{"formula": "vysotskite (palladium sulfide)", "sg": "P4₂/m", "case": "at 6 GPa", "xc": "HSE03", "theoretical min. direct gap [eV]": 0.902, "experiment": "PdS (P42/m) at ambient pressure: band gap = 1.6 eV"}
{"formula": "InAl₂N₃", "sg": "Cmc2₁", "case": "-0.75% uniaxial strain along [001]", "xc": "r²SCAN", "atomic volume [Å³/atom]": 12}
{"formula": "Ba2TiSnO6", "sg": "Fm-3m", "xc": "GGA-PBE", "static ε_r": 37}
{"formula": "ScPb₂BiO₆", "sg": "P4/mmm", "xc": "LDA", "atomic volume [Å³/atom]": 14}
{"formula": "vanadium nitride", "sg": "F-43m", "xc": "GGA-PBE", "remark": "without LO-TO splitting", "ω_max(Γ) [1/cm]": 525}
{"formula": "cadmium pyroantimonate", "sg": "Fd-3m", "case": "-3% biaxial strain in the (001) plane", "xc": "GGA-PBE", "theoretical min. direct gap [eV]": 0.684}
{"formula": "Cu2Al2HfSnO8", "sg": "Imm2", "xc": "GGA-PBEsol", "net spin moment [μB/atom]": 0.0}
{"formula": "Mg₃H₄O₅", "sg": "P-3m1", "case": "-1% uniaxial strain along [1-100]", "xc": "SevenNet-l3i5+D3(BJ) (machine-learned potential)", "elastic strain energy [meV per atom]": 0.407, "uniaxial stress (tension positive) [GPa]": -1.585}
{"formula": "TiGeO₄", "sg": "F-43m", "case": "at 6 GPa", "xc": "BLYP", "atomic volume [Å³/atom]": 22}
{"formula": "BP", "sg": "P-6m2", "xc": "PBE+D3(BJ)", "atomic volume [Å³/atom]": 10, "experiment": "BP (F-43m): volume = 11.68 Å³/atom (diffraction)"}
{"formula": "Li2TaNbO6", "sg": "Pmm2", "xc": "GGA-PBE", "m_e* [m0]": 0.57}
{"formula": "lithium niobate", "sg": "R-3", "case": "on the lattice of LiAsO3", "xc": "GGA-PBEsol", "mean nearest-neighbour distance [Å]": 1.871, "average Nb-site bond length (6 nearest neighbors) [Å]": 1.977}
{"formula": "GeSi9", "sg": "R3m", "case": "-1% uniaxial strain along [1-100]", "xc": "GFN1-xTB (tight binding)", "remark": "doubtful: the gap is so narrow that the bands may be inverted", "directional harmonic mean hole mass ⟨1/m_h*⟩⁻¹ [m0]": 0.295}
{"formula": "InGaAsSb", "sg": "Pmm2", "xc": "r²SCAN", "atomic volume [Å³/atom]": 29}
{"formula": "nickel carbonate", "sg": "R-3c", "xc": "PBE+U", "atomic volume [Å³/atom]": 9, "experiment": "volume = 8.98 Å³/atom (diffraction)"}
{"formula": "galena (PbS)", "sg": "Fm-3m", "xc": "GW (G₀W₀@LDA)", "theoretical min. direct gap [eV]": 0.860, "experiment": "smallest direct gap = 0.41 eV (rocksalt, 300 K)"}